First-principles data

When CsCl-type iron monoaluminide (biaxially strained by +1.2% in the (001) plane) is calculated with PBEsol, the electronic DOS in a window of about ±0.2 eV centered on the Fermi energy is 1.083 states/eV per atom, the Fermi velocity averaged over the Fermi surface is 3.120 10⁵ m/s, the spin polarization ratio near the Fermi energy is -74.59 %, the maximum atom-resolved spin moment is 0.746 Bohr magnetons, the E<sub>strained</sub> − E<sub>unstrained</sub> is 2.802 meV atom⁻¹ and the mean in-plane normal stress in the tension-positive convention is 3.014 GPa. Experimentally, unstrained FeAl (Pm-3m) has an ordered moment of 0 μB (for Fe).
When trigonal Ag<sub>7</sub>In<sub>3</sub> intermetallic in No. 156 (biaxially strained by -0.75% in the (0001) plane) is calculated with LDA (remark: doubtful), the E<sub>strained</sub> − E<sub>unstrained</sub> is 1.030 meV atom⁻¹.
When 1T-titanium ditelluride in No. 164 (biaxially strained by +2% in the (0001) plane) is calculated with PBE+D3(BJ), the min. optical phonon freq. at Γ (imag. as negative) is 101.2 cm⁻¹.
When monoclinic GeSi<sub>2</sub>N<sub>4</sub> in No. 9 is calculated with PBE, the a is 6.577 angstrom, the cell length b is 9.393 angstrom, the c-axis lattice parameter is 5.722 angstrom, the theoretical density is 4.239 g/cm3, the mean nearest-neighbour (NN) spacing is 1.762 angstrom and the conventional unit-cell parameter β is 125.0 degrees.